Computed values

Formula; Space group; System; Method; Volume [Å³/atom]; experiment
HfPbSi2O8; #44; at a pressure of 5 GPa; GGA-PBEsol; 10.2; -
θ-Al2O3; C2/m; -1.6% biaxial strain in the (001) plane; GGA-PBE; 9.4; unstrained Al2O3 (C2/m): volume 9.37 Å³/atom (diffraction)
WPCl; #187; at a pressure of 1 GPa; PBE+D3(BJ); 16.6; -
TaNbSe5; I4mm; -; MACE-MPA-0 (machine-learned potential); 40.5; -
BaSrZrSnO6; #216; -; r2SCAN meta-GGA; 14.1; -
BaSnHf2O6; #25; -; GGA-PBEsol; 14.1; -
Na3InF6; Fm-3m; -; GGA-PBEsol; 15.1; -
WAsI; Pm; -4.5% biaxial strain in the (001) plane; rev-vdW-DF2; 22.0; -
GeSiC2; #187; -; PBE+D3(BJ); 14.9; -
TiTaSi2; #187; -; GGA-PBE; 15.6; -
rhombohedral germanium telluride; -; +2.4% [0001] uniaxial strain; PET-MAD-S 1.6 (machine-learned potential); 28.3; unstrained GeTe (Fm-3m): volume 27.16 Å³/atom (diffraction)
BaSiSb2; #156; -; MACE-MPA-0 (machine-learned potential); 37.2; -
AuIn2; Fm-3m; -; r2SCAN meta-GGA; 23.5; volume 22.91 Å³/atom (diffraction)
TiO2; P3121; -0.75% uniaxial strain along [0001]; GGA-PBE; 20.1; unstrained TiO2 (P42/mnm): volume 10.41 Å³/atom (diffraction)
gold; #229; -; MACE-MPA-0 (machine-learned potential); 18.2; Au (Fm-3m): volume 16.96 Å³/atom (diffraction)
Sc2Co3Si5; #15; -; GGA-PBE; 13.8; -